DFT-PBEsol gives Ir₆Nb₄Ta₃ (R3̄m, #166) a volume of 16.2 Å³/atom. DFT-r2SCAN gives Tb₂O₃ (P3̄m1, #164) a volume of 14.0 Å³/atom. Experiment gives Tb2O3 (C2/m) a volume of 14.19 Å³/atom (diffraction). r²SCAN+D3(BJ) predicts that C₆H₁₄N₄O₄S₂ (P1̄, #2) (at 2 GPa) has a volume of 8.8 Å³/atom. As measured, C6H14N4O4S2 (P-1) at ambient pressure has a volume of 10.85 Å³/atom (300 K, diffraction). DFT-r2SCAN gives Ca3Cu7MgZn (R-3m) (R-3m order with 0% unlike pairs) a volume of 16.9 Å³/atom. PET-MAD-S 1.6 (machine-learned potential) predicts that VNb₂N₃ (R32, #155) (+0.8% uniaxial strain along [1-100]) has a volume of 10.3 Å³/atom. DFT-PBEsol predicts that ScB₃N₄ (P4̄3m, #215) has a volume of 7.7 Å³/atom. DFT-PBEsol gives Pd2PtNiSi4 (Amm2) a volume of 13.4 Å³/atom. rev-vdW-DF2 predicts that Mg4Ta2Pd3Ir3 (P4/mmm) has a volume of 15.6 Å³/atom. PBEsol+D3(BJ) gives CdZn₅GeO₈ (Immm, #71) a volume of 10.5 Å³/atom. DFT-PBEsol gives NiCo₂Ti (I4̄m2, #119) a volume of 11.3 Å³/atom. DFT-PBEsol gives KO₄Cl (P4₂/nmc, #137) a volume of 16.0 Å³/atom. In the lab, KO4Cl (Pnma) shows a volume of 14.80 Å³/atom (120 K, diffraction). DFT-PBEsol predicts that Mo₆HfP₄ (P6̄m2, #187) has a volume of 14.5 Å³/atom.